Computed values

DFT (r2SCAN) run on RuNdAsO (space group P4/nmm) finished: shear modulus of elasticity = 51.7 GPa, Young's modulus (Y) = 134 GPa, ν = 0.30, density = 7.96 g/cm3, B = 105 GPa, universal elastic anisotropy (A_U) = 0.74
r2SCAN+SOC run on AgSrP (space group P63/mmc) finished: VB spin splitting = 0.00 meV, coefficient α of the SOC-induced valence-band spin splitting = 0.00 eV Å, spin splitting of the conduction band = 0.00 meV, spin-splitting strength α in the conduction band = 0.00 eV Å
DFT (r2SCAN) run on Sr2IrPt3Sn4 (space group P-4m2) finished: mean Sr Bader volume = 18.9 Å^3, mean Ir Bader volume = 25.5 Å^3, mean Pt Bader volume = 27.2 Å^3, mean Sn Bader volume = 20.8 Å^3
r2SCAN+rVV10 run on LiCsAs (space group C2/m) finished: effective hole mass along a direction 7° from the a axis = 0.42 m_0, hole effective mass at 7 degrees from the direction perpendicular to the ab plane = 1.8 m_0, m*_h,b = 18 m_0
DFT (r2SCAN) run on RhMg4Ge (space group C2/c) finished: bare Drude plasma energy = 3.21 eV, minimum Drude plasma frequency over polarization directions = 2.88 eV, lowest plasmon energy = 12.03 eV, plasmonic figure of merit −ε′/ε″ at 633 nm = 0.18, opaque-surface solar absorptance α_sol = 42 %, visible light transmittance of a 10 nm film = 24 %
DFT (r2SCAN) run on GaNiFe6N2 (space group Fm-3m) finished: R at λ = 450 nm = 47 %, R at λ = 550 nm = 46 %, R at λ = 633 nm = 45 %, R at λ = 650 nm = 45 %
DFT (r2SCAN) run on Ba4GeN4 (space group P-1) finished: computed rate of change of the minimum vertical gap with the natural logarithm of volume = -1.82 eV, B = 55.2 GPa
r2SCAN+rVV10 run on Sn5PtSe4 (space group I4/mmm) finished: R at λ = 450 nm = 59 %, R at λ = 550 nm = 63 %, R at λ = 633 nm = 63 %, R at λ = 650 nm = 63 %
DFT (r2SCAN) run on A-type Y2O3 (space group P-3m1) finished: mean net atomic charge of Y from Bader analysis = 2.20 e, mean net atomic charge of O from Bader analysis = -1.46 e
DFT (r2SCAN) run on BiPd2Sc (space group Fm-3m) finished: plasma frequency ω_p = 3.43 eV, Fermi-surface rms average of v_F = 5.11 ×10⁵ m/s, product of resistivity and mean free path = 23.6 ×10⁻¹⁶ Ω m²
DFT (r2SCAN) run on Ga5Pd13 (space group C2/m) finished: shear modulus of elasticity = 53.3 GPa, Young's modulus (Y) = 145 GPa, ν = 0.36, density = 10.9 g/cm3, B = 168 GPa, universal elastic anisotropy (A_U) = 0.38
r2SCAN+rVV10 run on VLaSb3 (space group Pbcm) finished: mean La Bader volume = 23.0 Å^3, mean V Bader volume = 12.7 Å^3, mean Sb Bader volume = 31.2 Å^3
DFT (r2SCAN) run on GaAuY2 (space group P21/m) finished: 44 component of the elastic stiffness tensor in Voigt notation = 64.2 GPa, 55 component of the elastic stiffness tensor in Voigt notation = 31.9 GPa, 66 component of the elastic stiffness tensor in Voigt notation = 60.2 GPa, 15 component of the elastic stiffness tensor in Voigt notation = 11.9 GPa, 25 component of the elastic stiffness tensor in Voigt notation = -4.0 GPa, 35 component of the elastic stiffness tensor in Voigt notation = -5.0 GPa
DFT (r2SCAN) run on Ni4Nb5As4 (space group I4/m) finished: volume per atom = 14.5 Å³/atom
DFT (r2SCAN) run on FeNi2Ge (space group P4/mmm) finished: mean net atomic charge of Ni from Bader analysis = -0.20 e, mean net atomic charge of Fe from Bader analysis = 0.43 e, mean net atomic charge of Ge from Bader analysis = -0.03 e
DFT (r2SCAN) run on Fe2Ti13 (space group P-1) finished: shortest Ti–Fe distance = 2.33 Å, closest Ti–Ti contact distance = 2.64 Å
DFT (r2SCAN) run on GaPdMg4 (space group C2/c) finished: real part of the dielectric function at 633 nm = -17, absorptive part ε_2 of the complex permittivity for 633 nm light = 18
r2SCAN+rVV10 run on La5RhS4 (space group I4/mmm) finished: mean net atomic charge of La from Bader analysis = 1.55 e, mean net atomic charge of Rh from Bader analysis = -1.62 e, mean net atomic charge of S from Bader analysis = -1.53 e
DFT (r2SCAN) run on SnPtZr6 (space group Pm-3) finished: number of 4d electrons per zirconium atom in filled states = 3.1, band center ε_4d − E_F of occupied Zr states = -1.40 eV, number of 5d electrons per platinum atom in filled states = 8.8, band center ε_5d − E_F of occupied Pt states = -3.45 eV, number of 5s electrons per tin atom in filled states = 1.3, band center ε_5s − E_F of occupied Sn states = -8.17 eV
r2SCAN shifted to the HSE06 gap run on BaLi2As2 (space group I4/mmm) finished: RI at 589 nm (polarization ⊥ c) = 3.24, n (E ∥ c, λ = 589 nm) = 3.71
DFT (r2SCAN) run on Ni8Co3 (space group C2/m) (remark: metallic, and in good metals electrons carry most of the heat) finished: Pugh's ductility index (B/G) = 2.17, speed of longitudinal sound waves = 6.22 km/s, v_t = 3.32 km/s, mean acoustic wave velocity = 3.71 km/s, Debye temperature = 504 K, κ_ph,min = 1.5 W/m·K
DFT (r2SCAN) run on Y5Sr (space group Amm2) finished: mean Sr Bader volume = 24.9 Å^3, mean Y Bader volume = 38.3 Å^3
hybrid DFT (HSE06) run on ilmenite-type TiCdO3 finished: computed electronic band gap = 4.66 eV [lab value: TiCdO3 (R-3): band gap 3.98 eV (film, 125.07 nm, UV-Vis transmission)]
DFT (r2SCAN) run on NbTi4N5 (space group C2/m) finished: shear modulus of elasticity = 188 GPa, Young's modulus (Y) = 468 GPa, ν = 0.24, density = 6.04 g/cm3, B = 301 GPa, universal elastic anisotropy (A_U) = 0.26
DFT (r2SCAN) run on La3YAl4 (space group P4/mmm) finished: bare Drude plasma energy = 3.00 eV, minimum Drude plasma frequency over polarization directions = 2.43 eV, lowest plasmon energy = 12.27 eV, plasmonic figure of merit −ε′/ε″ at 633 nm = 0.26, opaque-surface solar absorptance α_sol = 38 %, visible light transmittance of a 10 nm film = 19 %
DFT (r2SCAN) run on Co2AgSe4 (space group Fd-3m) finished: number of 4d electrons per silver atom in filled states = 9.7, band center ε_4d − E_F of occupied Ag states = -4.38 eV, number of 3d electrons per cobalt atom in filled states = 7.7, band center ε_3d − E_F of occupied Co states = -1.61 eV, number of 4p electrons per selenium atom in filled states = 4.5, band center ε_4p − E_F of occupied Se states = -3.59 eV
DFT (r2SCAN) run on SnAu2Sc3 (space group Cmmm) finished: interband part of Im ε(ω) at a photon energy of 0.5 eV = 60, interband part of Im ε(ω) at a photon energy of 0.75 eV = 29, interband part of Im ε(ω) at a photon energy of 1 eV = 22, interband part of Im ε(ω) at a photon energy of 1.25 eV = 19, interband part of Im ε(ω) at a photon energy of 1.5 eV = 16, interband part of Im ε(ω) at a photon energy of 2 eV = 13
DFT (r2SCAN) run on GaPtPdBa (space group R3m) finished: width of the energy range where the principal components of Re ε differ in sign = 0.00 eV, average interband contribution to Im(ε) in the 800–2500 nm range = 33
r2SCAN+rVV10 run on C3H8NO5P (space group P21/c) finished: volume per atom = 8.7 Å³/atom [lab value: volume 9.14 Å³/atom (293 K, diffraction)]
r2SCAN+U+rVV10 shifted to the HSE06 gap run on VIBr3 (space group Pmn21) finished: computed energy difference ΔE (absorption onset minus band gap) = 0.16 eV, lowest photon energy with direct absorption coefficient α_dir ≥ 10 μm⁻¹ = 1.90 eV, α at 589 nm (direct transitions only) = 0.44 per μm, maximum theoretical PV efficiency for a 0.5-micrometer-thick absorber (direct absorption only) = 21.3 %
r2SCAN+U+rVV10 run on CoNaRbBr4 (space group P21/m) finished: highest spin moment in any atom-centred sphere = 2.58 μB
r2SCAN+rVV10 run on C24H24MnN2O8 (space group P-1) finished: electric field gradient V_zz at N = -7.61 ×10²¹ V/m², asymmetry parameter of the electric field gradient at N = 0.20, size of the N NMR quadrupolar coupling C_Q = 3.76 MHz, highest ν_NQR(N) = 3.01 MHz, electric field gradient V_zz at Mn = 2.22 ×10²¹ V/m², asymmetry parameter of the electric field gradient at Mn = 0.85